Crystal	Symmetry	lab value	Method	Remark	Calculated energy gap [eV]
monoclinic BaBiBS4	#11	BaBiBS4 (C2/m): band gap = 2.34 eV (experimental value quoted from Geng et al.)	DFT (r2SCAN)	-	2.06
tetragonal ordered Ba0.8Sr0.2SnO3	#123	-	hybrid DFT (HSE06)	-	2.56
monoclinic RbNdGeS4	#11	-	hybrid DFT (HSE06)	4f levels left out	3.12
tetragonal EuIn2Sn	#123	-	hybrid DFT (HSE06)	-	0.00
MoPt2Au	P4/mmm	-	DFT (r2SCAN)	-	0.00
trigonal LiGaUCl6	#163	-	hybrid DFT (HSE06)	-	2.85
monoclinic CsGa2P5O16	#7	-	hybrid DFT (HSE06)	-	6.72
CsInVBr6	P312	-	r2SCAN+U+rVV10	-	1.92
tetragonal KSbBr2F4	#84	-	hybrid DFT (HSE06)	-	4.12
NaNdFeWO6	P21	-	hybrid DFT (HSE06)	4f levels left out	2.44
Ca2ScSbO6	P21/m	-	DFT (r2SCAN)	-	3.65
orthorhombic K2HgCl2F2	#55	-	hybrid DFT (HSE06)	-	3.91
rhombohedral RbLaSe2	#166	-	hybrid DFT (HSE06)	-	3.00
Ba6Ge2NF	Fm-3m	-	hybrid DFT (HSE06)	-	0.00
monoclinic Tl2YUS4	#10	-	hybrid DFT (HSE06)	-	0.79
monoclinic Cs4Re6S13	#15	-	r2SCAN+rVV10	-	1.58